Calculated properties

| Compound | Symmetry | Case | Method | Remark | Result | experiment |
|---|---|---|---|---|---|---|
| MgC4H4O4 | C2 | neutral native hydrogen interstitial (H_i), periodic cell with 26 atoms | HSE06 | - | computed widest gap near the Fermi level 3.849 eV; computed gap between filled and empty levels 2.569 eV; net spin moment of the cell 1 μB; largest spin moment on one atom 0.379 μB | - |
| WMo3Se2Te6 | P3m1 | - | PBE | - | computed widest gap near the Fermi level 0.232 eV; computed gap between filled and empty levels 0.232 eV | - |
| ordered AlP0.5As0.5 | R3m | neutral arsenic-on-aluminum antisite (As_Al) (next to 1 As and 3 P), periodic cell with 28 atoms | HSE06@PBE | doubtful | computed widest gap near the Fermi level 0.922 eV | - |
| Al3GaN4 | Pm-3m | Ti substituting for Ga, 1 in 4 | LDA | - | computed widest gap near the Fermi level 2.626 eV; computed gap between filled and empty levels 0.000 eV | Al0.75Ga0.25N (alloy, wurtzite, P63mc): band gap 5.25 eV (film, 300 K, deep-UV photoluminescence) |
| Sc2ZnGeO6 | R3 | fluorine at the oxygen position (F_O) (4-fold site), dopant: F, 16.7% | r2SCAN0 | - | computed widest gap near the Fermi level 2.185 eV; computed gap between filled and empty levels 1.387 eV; net spin moment of the cell 1 μB; largest spin moment on one atom 0.166 μB | - |
| Si5Ge3 | P-43m | neutral Si-on-Ge antisite, 32-atom cell | PBE0@PBE | - | computed widest gap near the Fermi level 1.591 eV; computed gap between filled and empty levels 1.591 eV | - |
| Mo2SSeTe2 | P3m1 | - | LDA | - | computed widest gap near the Fermi level 0.210 eV; computed gap between filled and empty levels 0.210 eV | - |
| W4S5SeTe2 | Cm | tantalum at the tungsten position (Ta_W) (site 2 of 4), dopant: Ta, 25% | optB88-vdW | - | computed widest gap near the Fermi level 0.260 eV; computed gap between filled and empty levels 0.000 eV | - |
| CsAuTe | Pmma | Sb substituting for Te, under -2.4% of biaxial strain in the (001) plane, 1 in 8 | r2SCAN | - | computed widest gap near the Fermi level 0.880 eV; computed gap between filled and empty levels 0.232 eV | - |
| Sc2In2GaN5 | R3m | - | PBE0 | - | computed widest gap near the Fermi level 2.861 eV; computed gap between filled and empty levels 2.861 eV | - |
| Sr3P4 | P1 | - | mBJ | - | computed widest gap near the Fermi level 1.310 eV; computed gap between filled and empty levels 1.310 eV | - |
| Si | I41/amd | In substituting for Si, under +1% of biaxial strain in the (001) plane, 1 in 54 | r2SCAN | - | computed widest gap near the Fermi level 0.457 eV; computed gap between filled and empty levels 0.000 eV | undoped Si (diamond structure, Fd-3m): band gap 1.12 eV |